Crystal  Space group  System  Method  Remark  Result  observed
CsPbI₂Br  No. 62  on the r2SCAN+rVV10 structure  an optimally tuned hybrid with spin-orbit coupling  -  calculated band gap 2.03 eV  -
orthorhombic osmium diboride  No. 59  -  r²SCAN+rVV10  -  formation energy from the elements -0.23 eV atom⁻¹  -
CaZn₂  No. 74  -  r²SCAN, at 300 K with vibrations  -  atomic volume 21.0 A^3/atom  -
cubic mercury difluoride  -  -  RPBE  -  a-axis length 5.741 Å  a = 5.54 Å (fluorite type)
rhombohedral diantimony tritelluride  -  -  r²SCAN+rVV10, harmonic  without LO-TO splitting  highest phonon wavenumber at q = 0 (without LO–TO splitting) 173 cm-1  highest zone-centre phonon 165 cm⁻¹ (rhombohedral, Raman spectroscopy)
thallium lead triiodide (TlPbI₃)  No. 63  on the r2SCAN+rVV10 structure  evGW0  -  calculated minimum direct energy gap 3.49 eV  band gap 2.3 eV
nickelous sulfate (NiSO₄)  No. 63  -  LDA  -  formation energy from the elements -1.40 eV atom⁻¹  formation enthalpy -213.6 kcal/mol, or -1.544 eV/atom (298 K, dissociation pressure)
dodecacalcium hepta-aluminate (Ca₁₂Al₁₄O₃₃)  No. 82  -  HSE06+D3  -  calculated minimum direct energy gap 3.28 eV  Ca12Al14O33 (I-43d): band gap 6.5 eV (undoped insulator, to cage conduction band)
rhombohedral BiI3  R-3  -  HSE06, corrected for spin-orbit coupling  -  calculated minimum direct energy gap 2.17 eV  smallest direct gap 1.96 eV (single crystal, spectroscopic ellipsometry)
scheelite-type BaWO4  I41/a  -  LDA  -  single-crystal elastic constant C33 89.3 GPa; single-crystal elastic constant C44 28.5 GPa; single-crystal elastic constant C66 43.1 GPa  -
barium boride (BaB₆)  No. 221  -  HSE06  -  a-axis length 4.255 Å  a = 4.28 Å (CaB6 type, X-ray diffraction)
δ-YH2  Fm-3m  -  vdW-DF3-opt2  -  formation energy from the elements -0.79 eV atom⁻¹  formation enthalpy -54 kcal/mol, or -0.781 eV/atom (298.15 K)
TlAsS2  P21/c  -  LAK  -  atomic volume 29.3 A^3/atom  volume 25.61 Å³/atom (diffraction)
wurtzite ZnS  P63mc  -  PBE0  -  isotropic shear modulus 34.4 GPa; aggregate Young's modulus 89.6 GPa; isotropic Poisson's ratio 0.303; single-crystal elastic constant C11 124 GPa; single-crystal elastic constant C12 56.4 GPa; single-crystal elastic constant C13 44.1 GPa  shear modulus 33.3 GPa (single crystal), Young's modulus 87.3 GPa (single crystal), Poisson's ratio 0.31 (single crystal), C11 122 GPa (single crystal, ultrasonic), C12 60 GPa (single crystal, ultrasonic), C13 50.9 GPa
1:2 ordered perovskite barium magnesium tantalum oxide  -  -  MS2  -  a-axis length 5.764 Å; lattice constant c 7.082 Å  a = 5.782, c = 7.067 Å (trigonal)
2H-MoSe2  P63/mmc  -  BEEF-vdW, Reuss's bound, as under hydrostatic pressure  -  bulk modulus K 13 GPa  bulk modulus 45.7 GPa (2H, high-pressure X-ray diffraction)
CsYTe₃O₈  No. 148  -  PBE  -  a-axis length 7.452 Å; lattice constant c 29.565 Å  a = 7.377, c = 28.933 Å (298 K, diffraction)
cubic aluminum monophosphide  -  -  revPBE  -  isotropic shear modulus 46.8 GPa; aggregate Young's modulus 117 GPa; isotropic Poisson's ratio 0.255; single-crystal elastic constant C11 123 GPa; single-crystal elastic constant C12 58.2 GPa; single-crystal elastic constant C13 58.2 GPa  -
hcp hafnium metal  -  -  revTPSS  -  single-crystal elastic constant C33 212 GPa; single-crystal elastic constant C44 55.2 GPa; single-crystal elastic constant C66 59.7 GPa  C33 197 GPa (hexagonal, single crystal, 298 K), C44 55.7 GPa (single crystal, 300 K), C66 55.1 GPa (hcp, single crystal, 173 K, contains 4.1 mass% Zr)
monoclinic chromic chloride  -  -  vdW-DF3-opt2  -  Cr spin magnetic moment ms 2.65 μ_B  CrCl3 (R-3): ordered moment 2.86 μB (single crystal, for Cr, 5.5 K, single-crystal neutron diffraction)
chalcopyrite ZnSnP2  I-42d  -  LDA  -  frequency of the highest optical mode at Γ with LO–TO splitting 358 cm-1  -
L21 Pd₂HfIn  -  -  HSE06  -  atomic volume 17.6 A^3/atom  -
chalcopyrite copper thiogallate  No. 122  -  rev-vdW-DF2  without LO-TO splitting  highest phonon wavenumber at q = 0 (without LO–TO splitting) 346 cm-1  highest zone-centre phonon 372 cm⁻¹ (chalcopyrite, Raman spectroscopy)
BaSnS₂  No. 14  -  r²SCAN0  -  atomic volume 29.4 A^3/atom  volume 28.57 Å³/atom (diffraction)
C14 Laves phase NbFe2  P63/mmc  -  BLYP  -  Nb spin magnetic moment ms 0.12 μ_B; Fe spin magnetic moment ms 1.69 μ_B  -
Ni2Si  Pnma  -  r²SCAN0  -  bulk modulus K 220 GPa  bulk modulus 147 GPa (Pbnm, third-order Birch-Murnaghan fit to 75 GPa, X-ray diffraction)
ferroelectric LiNbO3  R3c  -  rVV10  -  atomic volume 10.9 A^3/atom  volume 10.62 Å³/atom (300 K, diffraction)
AsI3  R-3  -  r2SCAN  -  a-axis length 7.349 Å; lattice constant c 21.618 Å  a = 7.209, c = 21.436 Å (diffraction)
lanthanum rhodium oxide (LaRhO₃)  No. 62  -  MS2  -  atomic volume 12.4 A^3/atom  volume 12.43 Å³/atom (294 K, diffraction)
palladium monohydride (PdH)  No. 225  -  PBEsol  -  a-axis length 4.072 Å  a = 4.09 Å
terbium manganite (TbMnO₃)  No. 62  -  HSEsol  without LO-TO splitting  highest phonon wavenumber at q = 0 (without LO–TO splitting) 695 cm-1  highest zone-centre phonon 612.2 cm⁻¹ (powder, polarized micro-Raman at room temperature)
zinc blende gallium monoarsenide  No. 216  -  optB86b-vdW  without LO-TO splitting  highest phonon wavenumber at q = 0 (without LO–TO splitting) 257 cm-1  highest zone-centre phonon 268.2 cm⁻¹ (far-infrared ellipsometry)